Calculated properties

* Al3As2Bi (I-4m2): PBE average volume per atom 26.8 A^3/atom
* Hf3ZrO8 (P21): SevenNet-l3i5 (machine-learned potential) average volume per atom 11.8 A^3/atom
* AlGaSb2 (P-4m2): PBE average volume per atom 30.0 A^3/atom
* SnHf2SiO8 (Imm2): r2SCAN average volume per atom 11.2 A^3/atom
* Na2TaAsO6 (R-3): MACE-MPA-0 (machine-learned potential) average volume per atom 11.1 A^3/atom
* WMoO6 (P21): PBEsol average volume per atom 14.0 A^3/atom
* FePtNi2 (Pmmm): PBEsol average volume per atom 12.0 A^3/atom
* L12 TaCo3 (Pm-3m): EAM (force field) average volume per atom 12.3 A^3/atom [expt.: volume 12.36 Å³/atom (diffraction)]